DFT results

| Compound | Space group | Case | Method | Remark | Computed band gap [eV] | expt. |
|---|---|---|---|---|---|---|
| Hf5S8Se2 | C2/m | ultrathin sheet, 1 layer | r2SCAN+D3(BJ) | - | 1.40 | bulk HfS1.6Se0.4 (alloy, P-3m1): band gap 1.73 eV (300 K, optical absorption edge) |
| RbSnCl3 (rubidium tin trichloride) | Amm2 | (010) surface plane, 19.0 Å film | MS0 | doubtful: the cells may differ in a second way, such as a distortion that only some of them made, so their differences needn't come from the stated change | 2.11 | - |
| Mn2PbCl6 | P-31m | - | HISS | - | 4.83 | - |
| (110)-oriented AlTlFr2F6 surface | Fm-3m | 12.9 Å film | DFT-PBEsol | - | 4.72 | - |
| GaAl3Li2Sc4 | Amm2 | - | HSE12s | - | 0.00 | - |
| La2Rh2Ga | Cmce | (110) surface, 5.1 Å film | DFT (r2SCAN) | - | 0.00 | - |
| AtBr2Cl | Cmc2_1 | - | HSE06+D3(BJ) | - | 2.11 | - |
| W2RuIr4Cu | P3m1 | - | DFT-PBEsol | - | 0.00 | - |
| (110)-oriented FeVTa2 surface | Fm-3m | 10.8 Å film | DFT (r2SCAN) | - | 0.00 | - |
| (010)-oriented RuTi3 surface | Immm | 8.9 Å film | HSEsol | - | 0.00 | - |
| (110)-oriented GaAu2Zr surface | Fm-3m | 11.6 Å film | TASK | - | 0.00 | - |
| IrB2 (iridium diboride) | Pmmn | (100) surface plane, 4.7 Å film | hybrid DFT (HSE06) | - | 0.00 | - |
| Ca2SCl2 | R-3m | - | sX-LDA | - | 4.43 | - |
| AlZr2HfN | Cmcm | - | DFT (LDA) | - | 0.00 | - |
| (11-20)-oriented alpha-molybdenum diboride surface | - | 4.5 Å film | DFT-PBEsol | - | 0.00 | bulk MoB2 (hexagonal, P6/mmm): band gap 0 eV (metallic, no gap) |
| FeB4 (iron tetraboride) | P6_3/mmc | (10-10) surface plane, 7.4 Å film | hybrid DFT (HSE06) | - | 0.00 | bulk FeB4 (Pnnm): band gap 0 eV (a metal, no gap) |
| Au3Mn | - | film, in (0001) orientation,, about 9 Å thick, with Pd for the outermost Au | DFT-PBEsol | - | 0.00 | - |
| FeTeO3F | P21/c | (001) surface, 12.3 Å film | DFT (r2SCAN) | not the ground state | 0.95 | - |
| Be3N2 | P63/mmc | - | N12-SX | - | 4.66 | Be3N2 (Ia-3): band gap 3.8 eV (film, ellipsometry) |
| CaO2 (calcium peroxide) | C2/c | (010) surface plane, 7.1 Å film | HISS | - | 4.60 | - |
| ZrS2IBr | P-1 | sheet, 2 layers | HSE06+D3 | - | 2.35 | - |
| (100)-oriented Zn3Cu2 surface | Fdd2 | 6.5 Å film | BEEF-vdW | - | 0.00 | - |
| VNbTa2O10 | Pm | - | DFT-PBEsol | - | 2.02 | - |
| ScGaAlInN4 | Pm | - | DFT-PBEsol | - | 1.81 | - |